First-principles data

SCAN run on rhombohedral MgZn4Se3Te2 (R3m, #160) finished: hole effective mass mh* harmonically averaged over directions = 0.274 m0
PBEsol run on tetragonal ZrTiO4 (I41/a, #88) (remark: doubtful) finished: hole effective mass mh* harmonically averaged over directions = 1.666 m0
PW91 run on PbSe, 2D form, +2% biaxial strain in its plane finished: hole effective mass mh* harmonically averaged over directions = 0.157 m0, E(ε) − E(0) = 8.533 meV per atom, avg. in-plane σ2D (tension > 0) = 1.341 N/m
PBEsol run on cubic Li3SbS4 (I-43m, #217) finished: hole effective mass mh* harmonically averaged over directions = 0.669 m0
PBEsol run on orthorhombic Zn5S3SeTe (Imm2, #44), -1.5% biaxial strain in the (001) plane, other dimensions held (remark: doubtful) finished: hole effective mass mh* harmonically averaged over directions = 0.450 m0
rev-vdW-DF2 run on SnGeS2 (P4/nmm) (remark: doubtful: the gap is so narrow that the bands may be inverted) finished: hole effective mass mh* harmonically averaged over directions = 0.386 m0
r2SCAN run on orthorhombic SrCa3Zn2As4 (Amm2, #38) finished: hole effective mass mh* harmonically averaged over directions = 0.378 m0
PBE run on monoclinic Cs2AgCuO2 (C2/m, #12) finished: hole effective mass mh* harmonically averaged over directions = 1.334 m0
PBEsol run on Li2TaNbO6 (R-3) finished: hole effective mass mh* harmonically averaged over directions = 1.797 m0, G_VRH = 99.41 GPa, aggregate Young's modulus Y (VRH) = 243.9 GPa, elastic constant C11 = 270.3 GPa, elastic constant C12 = 51.69 GPa
PW91 run on tetragonal BaPbHf2O6 (I4mm, #107) (remark: doubtful) finished: hole effective mass mh* harmonically averaged over directions = 1.160 m0
LDA run on B3P2As (I-4m2), +1% uniaxial strain along [100] finished: hole effective mass mh* harmonically averaged over directions = 0.270 m0, E(ε) − E(0) = 1.314 meV per atom, uniaxial stress (tension positive) = 3.573 GPa
PBEsol run on rhombohedral CdZn4S5 (R3m, #160), +1.2% biaxial strain in the (10-10) plane finished: hole effective mass mh* harmonically averaged over directions = 0.506 m0, E(ε) − E(0) = 2.025 meV per atom, mean in-plane stress (negative in compression) = 1.487 GPa
r2SCAN run on rhombohedral LiAgCl2 (R-3m, #166), -3% uniaxial strain along [0001] finished: hole effective mass mh* harmonically averaged over directions = 1.087 m0, E(ε) − E(0) = 2.065 meV per atom, uniaxial stress (tension positive) = -1.111 GPa
PBEsol+D3 run on GeSnI4, 2D form (remark: doubtful) finished: hole effective mass mh* harmonically averaged over directions = 1.205 m0
PBEsol run on orthorhombic K2CuSb (Cmcm, #63), +2% biaxial strain in the (001) plane, other dimensions held finished: hole effective mass mh* harmonically averaged over directions = 1.271 m0
PBEsol run on monoclinic In4AlN5 (C2/m, #12) (remark: doubtful) finished: hole effective mass mh* harmonically averaged over directions = 0.506 m0
PBEsol run on Sr2TiSnO6 (Fm-3m) (remark: doubtful) finished: hole effective mass mh* harmonically averaged over directions = 1.091 m0
PBE+D3(BJ) run on trigonal InGa3Se3S (P3m1, #156), +4.5% shear strain between [11-20] and [0001] finished: hole effective mass mh* harmonically averaged over directions = 0.203 m0, E(ε) − E(0) = 1.502 meV per atom, shear stress τ = 0.399 GPa
GFN1-xTB (tight binding) run on monoclinic WMoS2Se2 (Pm, #6), +3% biaxial strain in the (001) plane (remark: doubtful: it relaxed to a cell whose proportions differ from the given one's by over 8%) finished: hole effective mass mh* harmonically averaged over directions = 0.822 m0, E(ε) − E(0) = 18.71 meV per atom, mean in-plane stress (negative in compression) = 5.276 GPa
PBE run on triclinic Ti2SiGeN4O2 (P1, #1), +0.5% biaxial strain in the (001) plane (remark: doubtful) finished: hole effective mass mh* harmonically averaged over directions = 1.783 m0
PBE run on cubic CsPbBr3 (Pm-3m) finished: hole effective mass mh* harmonically averaged over directions = 0.175 m0; vs measured: CsPbBr3 (Pnma): hole mass 0.26 m_e (angle-resolved photoelectron spectroscopy)
PW91 run on orthorhombic SrAl2HfO6 (Imm2, #44) (remark: doubtful) finished: hole effective mass mh* harmonically averaged over directions = 1.206 m0
r2SCAN run on orthorhombic RbOH (Cmcm, #63), +4.5% shear strain between [010] and [001] finished: hole effective mass mh* harmonically averaged over directions = 2.035 m0, E(ε) − E(0) = 0.570 meV per atom, shear stress τ = 0.253 GPa
PBEsol run on hexagonal Be2YN2Cl (P-6m2, #187) (remark: doubtful) finished: hole effective mass mh* harmonically averaged over directions = 1.184 m0